compound & space group & system & theory & remark & result & lab value \\
\hline
ScPtCu$_2$ & P4/mmm & at 10 GPa & PET-OMat-S (machine-learned potential) & - & wavenumber of the lowest-lying optical phonon at the Brillouin zone centre (negative if imaginary) 122.3 cm-1 & - \\
In$_2$Ga$_4$PBi$_5$ & P3m1 & - & HSE06 & - & enthalpy of formation -0.1 eV atom⁻¹ & - \\
LaPtP & P6$_3$/mmc & on the lattice of LaPtAs & r²SCAN+SOC & - & computed energy band gap 0.0 eV & - \\
monoclinic Cu$_8$NbTaTi$_2$ & #12 & +1% biaxial strain in the (010) plane & PBEsol & - & wavenumber of the lowest-lying optical phonon at the Brillouin zone centre (negative if imaginary) 82.13 cm-1 & - \\
CuBS$_2$ & I-42d & - & PET-OMAD-S (machine-learned potential) & - & elastic stiffness constant C$_{44}$ 79.33 GPa; isotropic Poisson ratio (VRH) 0.278; polycrystalline longitudinal elastic wave velocity v$_l$ 7.027 km s⁻¹; v$_t$ (polycrystal) 3.898 km s⁻¹; Debye temperature from elastic constants 539.6 K & - \\
B2NP & P-4m2 & - & PBEsol+D4 & - & v$_t$ (polycrystal) 8.098 km s⁻¹; Debye temperature from elastic constants 1303 K & - \\
In$_2$AlPSb$_2$ & Cm & at 4 GPa & PET-OMat-S (machine-learned potential) & without LO-TO splitting & highest phonon wavenumber at q = 0 (without LO–TO splitting) 433 cm-1 & - \\
Ni2GaGe & P63/mmc & - & MACE-MPA-0 (machine-learned potential) & - & polycrystalline shear modulus in the Voigt-Reuss-Hill approximation 32.45 GPa; Young's modulus (Voigt–Reuss–Hill average) 89.82 GPa; elastic stiffness constant C$_{11}$ 203.6 GPa; elastic stiffness constant C$_{12}$ 82.01 GPa; elastic stiffness constant C$_{13}$ 91.90 GPa; elastic stiffness constant C$_{33}$ 227.2 GPa & - \\
K2CaMgP2 & P-4m2 & - & PBEsol & - & wavenumber of the lowest-lying optical phonon at the Brillouin zone centre (negative if imaginary) 82.75 cm-1; ε$_∞$ (isotropic average) 5.918; mean phonon thermal conductivity κ$_{ph}$ at a temperature of 300 K 1.966 W/(m·K); κ$_{ph}$(300 K) perpendicular to the c axis 2.241 W/(m·K); κ$_{ph}$ ∥ c at 300 K 1.416 W/(m·K); mean phonon thermal conductivity κ$_{ph}$ at 300 K, excluding phonon-isotope scattering 1.979 W/(m·K) & - \\
zinc-blende cadmium oxide & - & - & PET-OMat-S (machine-learned potential) & - & average volume per atom 17 Å³ per atom & CdO (Fm-3m): volume = 12.95 Å³/atom (diffraction) \\
Cd$_6$TeS$_4$Se & Cm & - & SevenNet-0 (machine-learned potential) & - & incompressibility 45 GPa & - \\
In4AsPSb2 & I-4 & -1% uniaxial strain along [001] & MACE-MPA-0+D3(BJ) (machine-learned potential) & - & average volume per atom 31 Å³ per atom & - \\
D0a NbNi$_3$ & - & -2% uniaxial strain along [010] & PBEsol & - & average volume per atom 12 Å³ per atom & unstrained NbNi3 (Pmmn): volume = 12.32 Å³/atom (diffraction) \\
Hf2Rh & I4/mcm & - & revTPSS & doubtful: it includes the strain energy of another functional's geometry & enthalpy of formation -0.6 eV atom⁻¹ & Hf2Rh (Fd-3m): formation enthalpy = -201 kJ/mol (give or take 0.016) \\
TaNi$_5$ & Cmmm & -0.75% biaxial strain in the (001) plane & PET-OMat-S (machine-learned potential) & - & wavenumber of the lowest-lying optical phonon at the Brillouin zone centre (negative if imaginary) 146.2 cm-1 & - \\
CsTl$_2$TaO$_4$ & Cm & - & TPSSh & - & computed energy band gap 4.0 eV & - \\
ε-iron & - & +0.75% biaxial strain in the (11-20) plane & HSE06 & - & computed energy band gap 0.0 eV & unstrained Fe (Im-3m): band gap = 0 eV (a metal, no gap) \\
LaMn$_2$SbAs & Cmcm & - & HSE06 & - & density of states within about 0.2 eV of the Fermi energy 0.294 states/eV per atom; spin polarization ratio near the Fermi energy -41.18 %; maximum spin magnetic moment on a single atom 4.412 μ_B & - \\
Ag2Ga2SeSTe2 & C2, no. 5 & biaxial ε_∥ = +1%, (001) plane & LDA & - & average volume per atom 25 Å³ per atom & - \\
dipotassium disulfide & Immm & - & TM & - & computed smallest direct gap 1.888 eV & - \\
As$_2$K$_3$Na$_2$Rb & #156 & - & LC-ωPBE & - & wavenumber of the lowest-lying optical phonon at the Brillouin zone centre (negative if imaginary) 51.20 cm-1 & - \\
MgIn2Se4 & I-4 & - & r²SCAN & - & calculated density 4.684 g/cm^3; mean nearest-neighbour distance 2.593 angstrom; a-axis length 5.888 angstrom; cell parameter along the c axis 11.65 angstrom; mean bond length between the In site and its 4 nearest neighbours 2.605 angstrom & - \\
wurtzite-kesterite silver zinc tin sulfide & - & -0.75% biaxial strain in the (001) plane & PET-MAD-S 1.6 (machine-learned potential) & - & wavenumber of the lowest-lying optical phonon at the Brillouin zone centre (negative if imaginary) 27.35 cm-1 & - \\
Lu2Ni2Ga & Immm & - & PBEsol+U & - & density of states within about 0.2 eV of the Fermi energy 0.617 states/eV per atom & - \\
Sc4As3S & Cmmm & on the lattice of Sc4As3Se & PBEsol & - & wavenumber of the lowest-lying optical phonon at the Brillouin zone centre (negative if imaginary) 110.9 cm-1 & - \\
Mg2CdZnO4 & R3m & - & PBEsol & - & a-axis length 3.065 angstrom; cell parameter along the c axis 30.51 angstrom; calculated density 5.827 g/cm^3; mean nearest-neighbour distance 2.149 angstrom; shortest O–neighbor distance in the first coordination shell 2.110 angstrom; maximum distance from O to its first-shell neighbors 2.327 angstrom & - \\
Cu$_2$GaAlO$_4$ & P-3m1 & - & PBEsol & - & polycrystalline shear modulus in the Voigt-Reuss-Hill approximation 70.69 GPa; Young's modulus (Voigt–Reuss–Hill average) 186.8 GPa; elastic stiffness constant C$_{11}$ 267.9 GPa; elastic stiffness constant C$_{12}$ 82.59 GPa; elastic stiffness constant C$_{13}$ 102.4 GPa & - \\
Ag$_4$SiGeS$_6$ & Cm & - & r²SCAN & - & mean nearest-neighbour distance of S 2.166 angstrom & - \\
Zr$_2$CSb & P6$_3$/mmc & - & HSE06 & without LO-TO splitting & highest phonon wavenumber at q = 0 (without LO–TO splitting) 550 cm-1 & - \\
TlAsSe2 & R3m & - & r²SCAN & without LO-TO splitting & highest phonon wavenumber at q = 0 (without LO–TO splitting) 206 cm-1 & - \\
MgCu$_2$SiSTe$_3$ & Cm & - & DD-r²SCANH & - & computed energy band gap 1.9 eV & - \\
CoPt2Ni & P2/m & - & LAK & doubtful: it includes the strain energy of another functional's geometry & enthalpy of formation -0.2 eV atom⁻¹ & - \\